HSE06+D3(BJ) gives Hf2SiPTe2 in P-4m2 (remark: without LO-TO splitting) a highest zone-center phonon of 388 cm⁻¹.
TPSS predicts that NiYSb in No. 194 (at the lattice parameters of YNiAs) has a density of states within about 0.2 eV of the Fermi level of 0.447 states/eV per atom and a largest spin moment on one atom of 0.000 μB.
PBEsol predicts that Zn$_{4}$BeSe$_{3}$Te$_{2}$ in No. 44 (-1% uniaxial deformation along [010]) has a lowest optical phonon at the zone centre (negative if imaginary) of 44.45 cm⁻¹.
r²SCAN+D3(BJ) gives ZrSn$_{2}$S$_{3}$Se$_{3}$ in No. 156 (under an applied pressure of 2 GPa) a volume of 23.1 Å³ per atom.
DD-RSH-CAM predicts that SrGe$_{2}$Br$_{6}$ in No. 12 has a calculated band gap of 4.02 eV.
HISS gives HfPdIn in P63/mmc a calculated band gap of 0.00 eV.
r²SCAN gives RhNi2Co3 in P4/mmm a lowest optical phonon at the zone centre (negative if imaginary) of 101.5 cm⁻¹.
evGW@r²SCAN gives GeSi$_{2}$ in No. 164 (biaxial ε$_{∥}$ = +1%, (0001) plane) a calculated band gap of 1.06 eV.
rVV10 gives MoHfS$_{3}$Te in No. 156 (under an applied pressure of 2 GPa) (remark: without LO-TO splitting) a highest zone-center phonon of 415 cm⁻¹.
r²SCAN gives InCd$_{2}$PN$_{4}$ in No. 31 an electron effective mass of 0.19 electron masses.
CAM-B3LYP predicts that SnBrI$_{3}$ in No. 4 has a calculated smallest direct gap of 5.106 eV.
r²SCAN+D3(BJ) gives HBr phase III (under an applied pressure of 1 GPa) a calculated smallest direct gap of 5.262 eV.
PBEsol gives AuNa$_{3}$I$_{2}$ in No. 139 (remark: without LO-TO splitting) a highest zone-center phonon of 158 cm⁻¹.
SevenNet-l3i5 (machine-learned potential) predicts that PdPtNiHf in No. 47 (remark: without LO-TO splitting) has a highest zone-center phonon of 224 cm⁻¹.
In the lab, HfGeO4 (I41/a) shows a volume of 10.34 Å³/atom (diffraction). PET-OMat-S (machine-learned potential) predicts that HfGeO$_{4}$ in No. 141 has a volume of 11.8 Å³ per atom.
AM05 predicts that Ag$_{4}$HF$_{3}$ in No. 221 has an electron effective mass of 0.40 electron masses.
r²SCAN gives CuBaAs in No. 187 (remark: doubtful: the gap is so narrow that the bands may be inverted) an electron effective mass of 2.39 electron masses.
PBEsol predicts that GaOsNbMg in No. 216 has a lowest optical phonon at the zone centre (negative if imaginary) of 161.7 cm⁻¹ and a birefringence (extraordinary less ordinary index) of 0.000.
MS2 gives Ti2NAs in P63/mmc a calculated band gap of 0.00 eV.
N12 predicts that wurtzite-derived Mg$_{2}$PN$_{3}$ has a static dielectric constant of 9.5.
HSE06 predicts that Pd$_{9}$VTa$_{2}$ in No. 164 has a calculated band gap of 0.00 eV.
HSE06 predicts that hexagonal CoMnGe in No. 194 has a volume of 13.3 Å³ per atom.
r²SCAN predicts that GeSi7 in P3m1 (-1% biaxial strain in the (10-10) plane) has an energy relative to the unstrained cell of 2.936 meV/atom and a mean in-plane stress, positive in tension of -2.312 GPa.
vdW-DF3-opt2 gives WSTe in No. 187 a formation energy of -0.44 eV per atom.
PBEsol gives BeZnTe2 in I-42d a static dielectric constant of 10.1.
LDA gives Si$_{2}$Se in No. 63 (under an applied pressure of 2 GPa) a lowest optical phonon at the zone centre (negative if imaginary) of 55.22 cm⁻¹.
PBEsol predicts that WSiC$_{2}$ in No. 160 has a bulk modulus of 233 GPa.
MS2 gives RbO$_{4}$Cl in No. 121 (at the lattice parameters of KO$_{4}$Cl) a calculated band gap of 6.55 eV.
r²SCAN predicts that MgCdC2N4 in R-3m (1 + 1 superlattice) has a volume of 12.1 Å³ per atom.
MS-B86bl predicts that WSi$_{3}$O$_{8}$ in No. 71 (remark: doubtful: it includes the strain energy of another functional's geometry) has a formation energy of -2.08 eV per atom.
PET-OMat-S (machine-learned potential) predicts that SiGe$_{3}$S$_{4}$Se$_{4}$ in No. 1 has a volume of 27.3 Å³ per atom.
HSE06+D3(BJ) predicts that IrOI2 in Immm (remark: without LO-TO splitting) has a highest zone-center phonon of 799 cm⁻¹.